Task: estimate the r²SCANh result for BiGa2FeO6 (bismuth gallium iron oxide) (R3) (using the BiIn2FeO6 cell parameters).
Answer: highest spin moment of any atom 4.044 μ_B

Task: estimate the HSE06+D3 result for FeGaI6 (iron gallium iodide) (Cm) (P = 0.5 GPa).
Answer: highest spin moment of any atom 3.819 μ_B

Task: estimate the EV93 result for SrRuCoO6 (strontium ruthenium cobalt oxide) (P312).
Answer: highest spin moment of any atom 0.845 μ_B

Q: What does TASK give for CrRbSe2O8 (P-3) (uud state)?
A: The highest spin moment of any atom is 3.004 μ_B.

Task: estimate the HSE06+D3(BJ) result for V2Ti2SSe7 (P3m1).
Answer: highest spin moment of any atom 1.306 μ_B

Task: estimate the HISS result for V4O9 (Pnma) (+1.5% uniaxial strain along [010], other dimensions held).
Answer: highest spin moment of any atom 0.835 μ_B, energy difference ΔE with respect to the unstrained lattice 2.772 meV per atom and uniaxial stress (+ tensile, − compressive) 5.107 GPa

Task: estimate the HSE06+D3(BJ) result for PtNO2F6 (Cmmm).
Answer: highest spin moment of any atom 0.571 μ_B

Q: What does PBEsol+U give for NiCr2TiO6 (nickel chromium titanium oxide) (R3)?
A: The highest spin moment of any atom is 2.928 μ_B.

Task: estimate the r²SCAN result for MnRh2Ga intermetallic (Fm-3m) (parallel spins).
Answer: highest spin moment of any atom 3.822 μ_B

Task: estimate the TASK result for CrRbTe2O8 (P-3).
Answer: highest spin moment of any atom 3.001 μ_B

Q: What does HSE12s give for Ba2FeTaO6 (P4/mmm) (+0.8% biaxial strain in the (001) plane) (remark: not the ground state)?
A: The highest spin moment of any atom is 4.346 μ_B.

Task: estimate the r²SCAN result for Mn2V3AlS8 (manganese vanadium aluminum sulfide) (R-3m).
Answer: highest spin moment of any atom 4.236 μ_B

Q: What does GGA-PBEsol give for CuC4N6 (P42/mnm)?
A: The highest spin moment of any atom is 0.637 μ_B.
As measured, CuC4N6 (Pnnm) has an ordered moment of 1.05 μB (powder, for Cu).

Q: What does PBEsol+SOC give for iron phosphate (FePO4) (I41/a) (P = 6 GPa)?
A: The highest spin moment of any atom is 4.028 μ_B and the largest single-atom μ_orb (magnitude) is 0.022 μ_B.
In the lab, FePO4 (Pnma) shows an ordered moment of 4.15 μB (for Fe, at 2 K, by neutron diffraction, on a powder).

Q: What does PBEsol+SOC give for Mg3MnO4 (Cmmm)?
A: The highest spin moment of any atom is 4.366 μ_B and the largest single-atom μ_orb (magnitude) is 0.001 μ_B.

Q: What does HSE06+D3(BJ) give for VTi3S3Se5 (P3m1) (under uniaxial strain of +3% in the [1-100] direction)?
A: The highest spin moment of any atom is 1.278 μ_B.